crystal, symmetry, system, experimental value, theory, remark, Debye temperature from elastic wave velocities [K]
Pt2NiZn, I4/mmm, ferromagnetic, -, GGA-PBEsol, -, 315.8
Sr2CdSb2, Cmc21, -, -, GGA-PBEsol, -, 196.1
BaIr2Ga5, Immm, -, -, r²SCAN, -, 238.2
BaMgZn2, R3m, -, -, GGA-PBEsol, -, 208.6
ZrZnPbAl, Pmmm, -, -, LDA, -, 268.9
AuCu3, Pmm2, -, AuCu3 (Pm-3m): Debye temperature = 284 K, GGA-PBEsol, -, 273.7
Al5As4Bi, I-4, -, -, r²SCAN, -, 347.6
LaAg6Si2, P4/mmm, -, -, GGA-PBEsol, doubtful, 273.1
Zn3CdHg2S6, P1, -, -, r²SCAN, -, 244.9
Ti2GaN, R-3m, -, -, GGA-PBEsol, -, 594.5
V2Mo5, C2/m, -, -, GGA-PBEsol, -, 465.9
TiWCo5Pt, Pmm2, -, -, HSE, -, 515.1
YTiAu6, Pmm2, -, -, GGA-PBEsol, -, 219.3
Ag2AuIn, P4/mmm, fixed Ni2AuIn cell, -, r²SCAN, -, 253.7
bct Sn, I4/mmm, -, Sn (I41/amd): Debye temperature = 200 K (compiled low-temperature limit), GGA-PBEsol, -, 150.3
Cu2Mo2O7, P-1, -, -, PBE0-1/3, -, 257.3
Ag2Cu5, R-3m, -, -, SevenNet-l3i5 (machine-learned potential), -, 267.6
AgGa2S3Cl, Cm, -, -, r²SCAN, -, 238.9
Cd2Sn3O8, C2/m, -, -, r²SCAN, -, 327.4
Ge5Si3, P-4m2, -, -, r²SCAN, -, 444.4
AuSbTe2, Cmmm, -, -, GGA-PBEsol, -, 181.7
Pt10PbSi, Pmmm, -, -, r²SCAN, -, 196.9
TaV2Cr4Mo, Pmmm, -, -, GGA-PBEsol, -, 429.9
InAl4AsSb4, Imm2, -, -, PET-OMAD-S (machine-learned potential), -, 264.4
full-Heusler FeCo2Ga, -, -, -, BEEF-vdW, -, 463.8
Ru8GaGe2, Immm, -, -, r²SCAN, -, 354.7
LaRuC2, Amm2, -, -, PET-OMAD-S (machine-learned potential), -, 317.4
KLaI4, P4/mmm, -, -, LDA+SOC, -, 137.7
Cu2Ag6In, Immm, -, -, GGA-PBEsol, -, 227.7
MgTiN2, R-3m, -, -, r²SCAN, -, 970.4
TiTa2Mo, P4/mmm, -, -, EAM (force field), -, 302.6
LiCoFeO3, C2, -, -, rigid-ion Morse (force field), doubtful, 716.5